DFT-PBEsol predicts that wurtzite AlN (space group P63mc) (-1% (0001) biaxial strain) (remark: without LO-TO splitting) has a highest zone-center phonon of 724 cm-1. As measured, AlN (F-43m) has a highest zone-centre phonon of 646 cm⁻¹ (film, infrared spectroscopic ellipsometry). DFT-PBEsol predicts that NiZn3 (space group Pm-3m) (fixed NiPt3 cell) has a mean distance to the nearest neighbour of 2.704 Å and a mean distance from the Zn site to its 12 nearest neighbours of 2.704 Å. MACE-MPA-0 (machine-learned potential) predicts that a 2D sheet of ordered W0.5Mo0.5O3 (uniaxial strain ε_xx = +0.5%, x ∥ shortest lattice vector) has an energy relative to the unstrained cell of 0.226 meV/atom and a uniaxial stress, positive in tension of 0.809 N/m. DFT-PBEsol gives Pb4Zr2Sb2O13 (space group Imm2) (under 6 GPa) a hole mass (harmonic mean over directions) of 0.837 m_e. DFT-PBEsol gives ordered Sn0.5Ge0.25Si0.25O2 (space group Cmmm) (+2.4% strain along the [001] axis, no transverse cell relaxation) an energy relative to the unstrained cell of 7.917 meV/atom and a uniaxial stress, positive in tension of 10.33 GPa. PET-OMAD-S+D3(BJ) (machine-learned potential) predicts that ordered InSb0.5As0.5 (space group P-4m2) (ordered, space group P-4m2, 67% unlike pairs) has an energy relative to the Pmm2 order of 1.129 meV/atom. DFT-PBE predicts that InB3P4 (space group P-43m) has a lowest optical phonon at the zone centre (negative if imaginary) of 129.1 cm⁻¹. DFT-PBE gives ordered RuNiSi0.5Ge1.5 (space group Pm) a volume of 14.2 Å³/atom. PET-OMAD-S (machine-learned potential) predicts that CaCd2As2 (space group P-3m1) has a lowest optical phonon at the zone centre (negative if imaginary) of 64.51 cm⁻¹. DFT-PBE predicts that La2RuScO6 (space group I4/m) (fixed La2RuAlO6 cell) has a magnetic moment of 0.10 μB/atom. MACE-MPA-0 (machine-learned potential) predicts that hcp Mg (space group P63/mmc) (-1.2% biaxial strain in the (11-20) plane) (remark: without LO-TO splitting) has a highest zone-center phonon of 233 cm-1. Experimentally, unstrained Mg (hcp, P63/mmc) has a highest zone-centre phonon of 7.23 THz (290 K, Γ3+ mode, from force-constant fit to measured phonon data). DFT-PBEsol predicts that ZrPtGe (space group F-43m) (under 2 GPa) has a lowest optical phonon at the zone centre (negative if imaginary) of 181.8 cm⁻¹ and a mean electronic relative permittivity of 17.05.